1. trigonal MgI2O6 [P3], +0.8% equibiaxial strain in (0001): HSE06@PBE computed smallest direct gap 4.880 eV
2. Ti2NbVO8 [C2/m], at 3 GPa: DFT-PBE computed band gap 0.00 eV
3. rhombohedral Cr2Se3 [R-3]: DFT-PBEsol volume 18.4 Å³ per atom [observed: volume 19.49 Å³/atom (diffraction)]
4. full-Heusler TaRu2Al: DFT-r2SCAN (remark: doubtful) density of states within about 0.2 eV of the Fermi level 0.015 states/eV per atom
5. trigonal GaAl2N3 [P3m1], +1% axial strain in the [0001] direction: SevenNet-0 (machine-learned potential) energy relative to the unstrained cell 1.186 meV/atom, uniaxial stress, positive in tension 3.473 GPa
6. cubic TiS [F-43m]: DFT-PBEsol net magnetic moment 0.32 μB per atom
7. hexagonal BN: rev-vdW-DF2 (remark: doubtful) hole mass (harmonic mean over directions) 0.971 m_e
8. rhombohedral Hf2Zr2VN5 [R-3m]: vdW-DF2 density of states within about 0.2 eV of the Fermi level 0.480 states/eV per atom
9. trigonal HfTi5N6 [P-31m]: MACE-MPA-0 (machine-learned potential) lowest optical phonon at the zone centre (negative if imaginary) 128.0 cm⁻¹
10. tetragonal Ba2NbSnO6 [P4/mmm]: MACE-MPA-0 (machine-learned potential) bulk modulus 108 GPa
11. anatase HfO2 [I41/amd], +0.5% equibiaxial strain in (001): DFT-PBEsol strain normal to the (001) plane -0.625 %
12. Sr3CaV2O9 [P-62c]: PBE+U volume 14.0 Å³ per atom
13. trigonal Cd4SSe2Te [P3m1], -1% equibiaxial strain in (0001): Stillinger-Weber (force field) volume 28.0 Å³ per atom
14. TaVO4 [Pmn21]: DFT-PBEsol volume 10.9 Å³ per atom
15. rhombohedral Mg2TiSnO6 [R3], -2.4% equibiaxial strain in (10-10): PET-MAD-S 1.6 (machine-learned potential) energy relative to the unstrained cell 11.76 meV/atom, mean in-plane stress, positive in tension -7.452 GPa
16. hexagonal CO2 [P6222]: DFT-PBE lowest optical phonon at the zone centre (negative if imaginary) -237.6 cm⁻¹, mean electronic relative permittivity 3.339, long-wavelength refractive index (mean over directions) 1.827, birefringence (extraordinary less ordinary index) -0.003 [observed: CO2 (solid, Pa-3): refractive index 1.41 (at 589 nm)]
17. wurtzite Si0.5Ge0.5: GW (G₀W₀@PBE) computed smallest direct gap 1.074 eV
18. InAs [Pa-3]: PBEsol+D3(BJ) volume 25.2 Å³ per atom [observed: InAs (F-43m): volume 27.79 Å³/atom (diffraction)]
19. cubic Na3BiSe4 [I-43m]: DFT-r2SCAN (remark: without LO-TO splitting) highest zone-center phonon frequency 214 cm⁻¹
20. In3GaSe3S [P3m1], -0.8% biaxial strain in the (0001) plane: PBE+D3(BJ) lattice constant a 3.888 Å, lattice constant c 16.37 Å, density 5.295 g/cm³, mean distance to the nearest neighbour 2.574 Å, shortest distance from S to its first shell of neighbours 2.536 Å, longest distance from S to its first shell of neighbours 2.536 Å
21. tetragonal ordered Sc0.5In0.5N [P4/mmm], -0.75% axial strain in the [001] direction: DFT-PBE lowest optical phonon at the zone centre (negative if imaginary) 144.8 cm⁻¹
22. orthorhombic GeHf3O8 [Cmmm]: MACE-MPA-0 (machine-learned potential) formation energy -3.17 eV per atom
23. orthorhombic Na2PtO2 [Immm], +1.2% equibiaxial strain in (001): DFT-PBEsol (remark: doubtful) hole mass (harmonic mean over directions) 2.376 m_e
24. cubic PbCrO3 [Pm-3m], at the lattice parameters of PbVO3: DFT-PBEsol net magnetic moment 0.40 μB per atom